Calculated properties

Formula  Symmetry  System  Functional  Remark  Result  experimental value
TiNb2MoO6  R3  -  MACE-MPA-0 (machine-learned potential)  doubtful: it relaxed to a cell whose proportions differ from the given one's by over 8%  shear modulus (Hill average) 28.51 GPa; Young's modulus (Hill average) 81.55 GPa; elastic constant C11 266.1 GPa; elastic constant C12 200.8 GPa; elastic constant C13 168.8 GPa; elastic constant C33 195.9 GPa  -
cobalt nickel silicide (CoNi₃Si₂)  P6̄m2  -  DFT-r2SCAN  -  volume 10.6 Å³ per atom  -
Pb₄Fe₃O₈I  P4/mmm  under an applied pressure of 3 GPa  DFT-r2SCAN  -  volume 15.2 Å³ per atom  -
CaScIrPt intermetallic  Amm2  -  DFT-PBEsol  -  mean distance to the nearest neighbour 2.792 Å; lattice constant a 4.445 Å; lattice constant b 3.219 Å; lattice constant c 10.57 Å; mean distance from the Sc site to its 7 nearest neighbours 2.827 Å  -
V₃Cu intermetallic  Pm3̄m  -  DFT-r2SCAN  -  density of states within about 0.2 eV of the Fermi level 1.562 states/eV per atom; mean Fermi velocity 2.374 10⁵ m/s  -
scheelite-type PbWO4  I41/a  +0.5% uniaxial strain along [001]  DFT-HSE06  -  mean transverse strain -0.139 %  -
Co₈NiPt intermetallic  P3m1  -  DFT-PBEsol  -  formation energy 0.04 eV per atom  -
sodium indium fluoride (Na₅InF₈)  R3̄m  initial symmetry C2/m  DFT-r2SCAN  -  onset of strong absorption (10 per μm) 7.404 eV; reflectance at 589 nm 2.055 %; refractive index at 589 nm 1.335; extinction coefficient at 589 nm 0.000; refractive index at 193 nm 1.467; extinction coefficient at 193 nm 0.068  -
PbHg₄SeTe₄  Imm2  -  PET-OMat-S (machine-learned potential)  without LO-TO splitting  highest zone-center phonon frequency 129 cm⁻¹  -
MgTaCo₂ intermetallic  Fm3̄m  -  DFT-r2SCAN  -  density 9.925 g/cm³; mean distance to the nearest neighbour 2.599 Å; lattice constant a 6.002 Å; mean distance from the Ta site to its 8 nearest neighbours 2.599 Å  -
TiSi₃C₄  Amm2  -  GFN1-xTB (tight binding)  -  mean electron effective mass 2.41 electron masses  -
BaMg₂LaCu intermetallic  P4/mmm  -  DFT-r2SCAN  -  formation energy 0.03 eV per atom  -
CeSF  P4/nmm  +1.5% biaxial strain in the (001) plane  DFT-PBEsol  -  strain normal to the (001) plane -1.325 %  -
CuAu-I-type PtMn  -  -  HISS  -  calculated band gap 0.00 eV  band gap = 0 eV (metallic, no gap)
U2Fe3Al  P63/mmc  -  DFT-r2SCAN  doubtful  elastic constant C13 52.14 GPa; elastic constant C33 228.4 GPa; elastic constant C44 43.51 GPa; largest spin moment on one atom 2.236 μB; Poisson's ratio (Hill average) 0.371; longitudinal speed of sound in a polycrystal 3.510 km/s  -
Pd₂AlSn intermetallic  P2₁/c  under uniaxial strain of -0.8% in the [001] direction  DFT-PBEsol  -  density of states within about 0.4 eV of the Fermi level 0.278 states/eV per atom; energy relative to the unstrained cell 0.260 meV/atom; uniaxial stress, positive in tension -0.777 GPa  -
Sr2SiTeSe3  P21/m  -  DFT-r2SCAN  -  density 4.550 g/cm³; mean distance to the nearest neighbour 2.557 Å; lattice constant a 7.042 Å; lattice constant b 7.054 Å; lattice constant c 8.722 Å; β of the conventional cell 106.9 °  -
Cd₃HgS₃Se  Amm2  -  DFT-r2SCAN  without LO-TO splitting  highest zone-center phonon frequency 282 cm⁻¹  -
barium strontium tin sulfide (BaSrSnS₄)  I4mm  -  DFT-HSE06  -  formation energy -1.39 eV per atom  -
bcc Sb  -  under an applied pressure of 4 GPa  vdW-DF  -  density of states within about 0.2 eV of the Fermi level 0.651 states/eV per atom; mean Fermi velocity 13.68 10⁵ m/s  -
TiPt₃Li₂ intermetallic  Cmmm  using the TiPt₃Au₂ cell parameters  DFT-HSE06  -  calculated band gap 0.00 eV  -
SrB₂PbSe₆  R3̄  -  MACE-MPA-0 (machine-learned potential)  -  shear modulus (Hill average) 5.71 GPa; Young's modulus (Hill average) 16.05 GPa; elastic constant C11 39.87 GPa; elastic constant C12 24.82 GPa; elastic constant C13 23.48 GPa; elastic constant C33 34.35 GPa  -
beta1-Cu₃Al  -  -  WC  -  density of states within about 0.2 eV of the Fermi level 0.267 states/eV per atom; mean Fermi velocity 11.76 10⁵ m/s  -
A15 Cr₃Pt  -  -  DFT-r2SCAN  -  density of states within about 0.2 eV of the Fermi level 1.360 states/eV per atom  -